Computed values

Within PBE, Cu2CsBr3 (Cmcm) is found to have a V/N of 32.5 Å³ per atom. In the lab, Cu2CsBr3 (Cmcm) shows a volume of 29.52 Å³/atom (diffraction).